DFT results

* SbBPAs (Pmm2): PET-OMat-S (machine-learned potential) lowest Γ-point phonon frequency excluding acoustic modes (imaginary reported as negative) 79.98 1/cm
* Cd2Sn2AsSb3 (C2), +3% uniaxial strain along [100], other dimensions held: GAM energy difference ΔE with respect to the unstrained lattice 4.735 meV atom⁻¹, uniaxial stress (tension positive) 1.548 GPa
* ordered Ba0.5Sr0.5Zn2O3 (C2/m, No. 12): r2SCAN+D3(BJ) (remark: doubtful: it includes the strain energy of another functional's geometry) E_f -2.08 eV per atom
* ScNaO2 (R3m, No. 160): PET-OMAD-S (machine-learned potential) V/N 11.9 Å^3/atom; vs expt.: ScNaO2 (R-3m): volume = 11.77 Å³/atom (diffraction)
* Zr2NbCN2 (Imm2, No. 44), using the HfZr2CN2 cell parameters: r2SCAN+rVV10 near-Fermi-level density of states (DOS, window half-width ≈ 0.2 eV) 0.319 states/eV per atom
* hexagonal-diamond Ge (P63/mmc, No. 194), +3% shear, axes [0001] and [11-20]: PBEsol (remark: without LO-TO splitting) highest phonon wavenumber at q = 0 (without LO–TO splitting) 288 1/cm; vs expt.: unstrained Ge (4-layer polytype, P63/mmc): highest zone-centre phonon = 299 cm⁻¹ (powder, Raman)
* ordered Sr0.75Ba0.25S (P4/mmm, No. 123): MACE-MPA-0+D3(BJ) (machine-learned potential) lowest Γ-point phonon frequency excluding acoustic modes (imaginary reported as negative) 52.81 1/cm
* ordered Sn0.5Ge0.4Si0.1 (R3m, No. 160): rSCAN V/N 28.8 Å^3/atom
* Mg3BaO4 (Pm-3m, No. 221): rigid-ion Morse (force field) Hill shear modulus 54.34 GPa, Hill-averaged Young's modulus 136.2 GPa, maximum zone-centre phonon frequency ω_max of the modelled cell 707.9 1/cm, VRH Poisson's ratio 0.253, vL (polycrystal) 6.204 km s⁻¹, polycrystalline transverse sound velocity 3.565 km s⁻¹
* RuNbTa2 (P4/mmm, No. 123): rev-vdW-DF2 (remark: without LO-TO splitting) highest phonon wavenumber at q = 0 (without LO–TO splitting) 251 1/cm
* Sc3K3Se2STe3 (Cm, No. 8): PBEsol vL (polycrystal) 4.150 km s⁻¹, polycrystalline transverse sound velocity 2.417 km s⁻¹, Debye temperature from elastic constants 264.2 K
* FeB (Cmcm, No. 63), (001) in-plane biaxial strain of +2.4%: mBEEF near-Fermi-level density of states (DOS, window half-width ≈ 0.2 eV) 0.509 states/eV per atom, mean Fermi speed 3.545 10⁵ m/s, spin polarisation near the Fermi level -51.79 %, largest local magnetic moment (spin contribution) 2.033 Bohr magnetons, energy difference ΔE with respect to the unstrained lattice 14.10 meV atom⁻¹, mean in-plane stress σ∥ (positive = tensile) 11.47 GPa; vs expt.: unstrained FeB (Pnma): ordered moment = 1.1 μB (for Fe, 4 K, magnetisation)